Calculated properties

1. C2N2S2Se (space group Pnma), +2.4% biaxial strain in the (001) plane: rVV10 volume 19.6 Å³/atom; vs experimental value: unstrained C2N2S2Se (Pnma): volume 20.37 Å³/atom (diffraction)
2. Ag<sub>2</sub>EuGeSi (space group I4mm): PET-OMat-S (machine-learned potential) shear modulus (Hill average) 37.00 GPa, Young's modulus (Hill average) 94.13 GPa, elastic constant C11 114.8 GPa, elastic constant C12 30.66 GPa, elastic constant C13 54.49 GPa, elastic constant C33 113.9 GPa
3. AlGa<sub>6</sub>N<sub>3</sub>Sb<sub>4</sub> (space group R3m): DFT-r2SCAN volume 20.9 Å³/atom
4. Nb5VRhNi (space group Pmm2): DFT-PBEsol formation energy -0.16 eV/atom
5. Nb<sub>2</sub>Te<sub>9</sub> (space group C2/c): vdW-DF2 calculated smallest direct gap 0.527 eV
6. PtCr<sub>2</sub>WP (space group P4/mmm): WC density of states within about 0.4 eV of the Fermi level 1.149 states/eV per atom, largest spin moment on one atom 2.374 μB
7. VOCl, isolated sheet, biaxially strained in plane by +1.2%: DFT-r2SCAN net magnetic moment 0.67 μB/atom
8. Ir<sub>3</sub>Co<sub>3</sub>Cr<sub>2</sub> (space group Fmmm), uniaxially strained by +1.5% along [100]: DFT-r2SCAN (remark: doubtful) net magnetic moment 0.04 μB/atom
9. BaAgCl6 (space group R-3m): DFT-PBEsol formation energy -1.07 eV/atom
10. AgWZr<sub>2</sub> (space group P4/mmm): N12 lowest optical phonon at the zone centre (negative if imaginary) 107.1 cm⁻¹
11. SBr<sub>3</sub> (space group Cm): TASK calculated band gap 1.88 eV
12. CaSr<sub>3</sub>O (space group Pm-3m): vdW-DF2 formation energy -1.11 eV/atom